compound & symmetry & system & method & remark & K0 [GPa] & experiment \\
\hline
wurtzite HgS & P6₃mc & - & PBE & - & 50 & HgS (phase not stated): bulk modulus 68.6 GPa \\
B2 CoAl & Pm3̄m & cell parameters taken from CoFe & CHGNet 0.3.0 (machine-learned potential) & - & 192 & unstrained CoAl (CsCl type, Pm-3m): bulk modulus 162 GPa \\
HfTi₂VN₄ & P2/m & - & PET-OMat-S (machine-learned potential) & - & 259 & - \\
hcp Fe & P6₃/mmc & - & PBEsol & - & 325 & Fe (Im-3m): bulk modulus 170 GPa (293 K) \\
Hf₂Zr₃VN₆ & C2 & - & MACE-MPA-0 (machine-learned potential) & - & 242 & - \\
beta-brass (CuZn) & - & - & PBEsol & - & 135 & bulk modulus 116.2 GPa (298 K, adiabatic) \\
B₅P₃AsSb & R3m & - & PET-OMAD-S (machine-learned potential) & - & 141 & - \\
CoAg & P3̄m1 & - & EAM (force field) & - & 141 & - \\
La2PbTiO6 & R-3 & - & PBEsol & - & 104 & - \\
rocksalt InN & Fm3̄m & - & MACE-MPA-0 (machine-learned potential) & - & 170 & bulk modulus 170 GPa \\
AgCu₁₁Al₄ & P4̄m2 & - & EAM (force field) & doubtful: it relaxed to a cell whose proportions differ from the given one's by over 8% & 102 & - \\
Al₅GaAs₆ & P31m & - & r2SCAN & - & 75 & - \\
CrFePt3Ni3 & P-4m2 & - & MACE-MPA-0 (machine-learned potential) & - & 213 & - \\
Ir₂Cu₃Al₃ & P6̄m2 & - & MACE-MPA-0 (machine-learned potential) & - & 155 & - \\
TiMoN₂ & R3̄m & - & MACE-MPA-0 (machine-learned potential) & - & 278 & - \\
CdZnCl4 & C2/m & - & r2SCAN+D3(BJ) & - & 25 & - \\
beta-Cu2HgI4 & I-42m & - & GFN1-xTB (tight binding) & - & 19 & - \\
TiPtSi & Pnma & - & PBEsol & - & 206 & - \\
ordered Hg₀.₅Zn₀.₅Se & P6₃mc & - & PBEsol & - & 56 & - \\
Sc₂MnFeSi₂ & P4̄m2 & - & SevenNet-l3i5 (machine-learned potential) & - & 115 & - \\
MgCdZn8O10 & P3m1 & - & MACE-MPA-0 (machine-learned potential) & - & 122 & - \\
CaFe2TiO6 & R3 & - & MACE-MPA-0 (machine-learned potential) & - & 155 & - \\
Mg2GeSiO6 & R3 & - & rigid-ion Morse (force field) & - & 194 & - \\
PbSi₅C₃Ge₃ & Pm & - & PET-OMat-S (machine-learned potential) & - & 72 & - \\